{"compound": "Pb3ZrO5", "space_group": "Pca21", "method": "r²SCAN+rVV10", "calculated band gap [eV]": 1.5}
{"compound": "rhombohedral CsSbTe2", "space_group": "No. 166", "method": "G0W0 with spin-orbit coupling", "calculated band gap [eV]": 1.1}
{"compound": "KCaGd2Y3O5Cl6", "space_group": "Cm", "method": "r²SCAN", "calculated band gap [eV]": 0.7}
{"compound": "cubic FeNa3N2", "space_group": "No. 206", "method": "HSE", "calculated band gap [eV]": 2.1}
{"compound": "orthorhombic BaS2", "space_group": "No. 33", "method": "HSEsol", "calculated band gap [eV]": 3.2, "observed": "BaS2 (C2/c): band gap 2.72 eV (nanostructure, diffuse reflectance)"}
{"compound": "rhombohedral Ni3P2O8", "space_group": "No. 166", "method": "r²SCAN+U", "calculated band gap [eV]": 3.5, "observed": "Ni3P2O8 (P21/c): band gap 4.74 eV (powder, diffuse reflectance)"}
{"compound": "orthorhombic Re2MgCaO6", "space_group": "No. 26", "method": "HSE", "calculated band gap [eV]": 2.6}
{"compound": "monoclinic Hf2NiO5", "space_group": "No. 14", "method": "r²SCAN+U", "calculated band gap [eV]": 3.3}